DFT results

compound; space group; system; experiment; theory; remark; result
InGa2Al2N5; R3m; -; -; r²SCAN; -; calculated energy band gap 1.40 eV
CuBiTeSe; Pmc2₁; (100)-plane biaxial strain: +3%, cell clamped out of plane; -; PBE; -; "average nearest-neighbor distance ⟨d_NN⟩ 2.564 Å; shortest center-to-vertex distance in the Bi coordination polyhedron 2.720 Å; longest Bi–neighbour distance in the first coordination sphere 3.325 Å"
ScSbO₄; Cmmm; +3.6% [001]/[010] shear strain; -; PBE; without LO-TO splitting; highest-frequency Γ mode without LO–TO splitting 731 cm-1
Sn₅Ge₄Pb; R3m; -; -; PBEsol; -; density of states N(E) averaged over approximately E_F ± 0.2 eV 0.138 states/eV per atom
tin selenide SnSe; -; sheet, +3% in-plane biaxial strain; -; PBEsol; -; IP 4.61 eV
potassium lanthanum zirconium oxide KLaZr₂O₆; P4/mmm; at a pressure of 5 GPa; -; PBE; -; electron effective mass m* 0.56 m₀
γ-Si3N4; Fd-3m; at 16 GPa; Si3N4 (P63/m) at ambient pressure: volume 10.39 Å³/atom (200 K, diffraction); GFN1-xTB (tight binding); -; volume per atom 8.5 Å³ per atom
ordered PbSn₀.₅Ge₀.₅S₂; -; sheet; -; PBEsol; -; calculated direct gap E_g,dir 1.061 eV
As₂Sr₂CaCu₂O₈; I4/mmm; -; -; PBE+D3(BJ); -; heat of formation -1.57 eV atom⁻¹
ordered Cd₀.₈Hg₀.₂Se; I4̄m2; -; -; PBEsol+D3(BJ); -; electron effective mass m* 0.03 m₀
MgZnGe2O6; R3; -2.4% uniaxial strain along [11-20], other dimensions held; -; PBEsol; -; "strain energy per atom 6.761 meV/atom; tension-positive uniaxial stress -8.986 GPa"
MoSnS4; C2/m; -; -; PBEsol; -; density of states N(E) averaged over approximately E_F ± 0.2 eV 0.424 states/eV per atom
Co3NiAl4; R3; -1.5% uniaxial strain along [11-20]; -; LDA; -; density of states N(E) averaged over approximately E_F ± 0.2 eV 0.775 states/eV per atom
TiGe; F-43m; -; -; LDA; doubtful: the cell is unstable against strain in DFT; "second-order elastic constant C11 57.35 GPa; second-order elastic constant C12 77.68 GPa; second-order elastic constant C44 -20.55 GPa"
ordered Hg₃P₀.₅As₀.₅; P6̄m2; at a pressure of 2 GPa; -; LDA; -; density of states N(E) averaged over approximately E_F ± 0.2 eV 0.454 states/eV per atom
B1 CsI; -; -3% (001) biaxial strain; -; PBE; -; lowest zone-centre optic mode frequency (negative when imaginary) 46.68 cm-1
MoW3Se8; -; sheet, on the lattice of MoW3S8; -; PBEsol; -; calculated direct gap E_g,dir 1.397 eV
rocksalt YSb; -; -; -; PBEsol; -; "density of states N(E) averaged over approximately E_F ± 0.2 eV 0.148 states/eV per atom; Hill shear modulus 36.93 GPa; modulus of elasticity (Hill average) 93.33 GPa; second-order elastic constant C11 163.2 GPa; second-order elastic constant C12 17.16 GPa; second-order elastic constant C44 22.52 GPa"
Si₂CO₆; C222; at a pressure of 5 GPa; -; HSE06@PBE; -; calculated direct gap E_g,dir 8.107 eV
Sc2O2Se; I4/mmm; at 15 GPa; -; rev-vdW-DF2; -; volume per atom 13.1 Å³ per atom
CoWP; Pnma; -1.2% biaxial strain in the (001) plane; -; PBE; -; "density of states N(E) averaged over approximately E_F ± 0.4 eV 0.648 states/eV per atom; strain energy per atom 5.287 meV/atom; avg. in-plane stress (+ = tension) -5.742 GPa"
CoMoS₂Se₂; -; sheet; -; PBE; -; "lattice parameter a 3.143 Å; unit cell dimension b 5.829 Å; average nearest-neighbor distance ⟨d_NN⟩ 2.348 Å; height difference Δz between the highest and lowest atoms 3.192 Å; shortest center-to-vertex distance in the Co coordination polyhedron 2.260 Å; longest Co–neighbour distance in the first coordination sphere 2.467 Å"
tantalum vanadium oxide Ta₃VO₁₀; Amm2; -1.6% (001) biaxial strain; -; PBEsol; -; volume per atom 15.9 Å³ per atom
ordered In₀.₅Al₀.₅N; P3m1; +2% (112̄0) biaxial strain; In0.5Al0.5N (alloy, wurtzite, P63mc): optical gap 2.56 eV (film, sputtered on sapphire, degenerate n-type 10^20-10^21 cm-3, Burstein-Moss shifted); PBE; -; calculated energy band gap 0.73 eV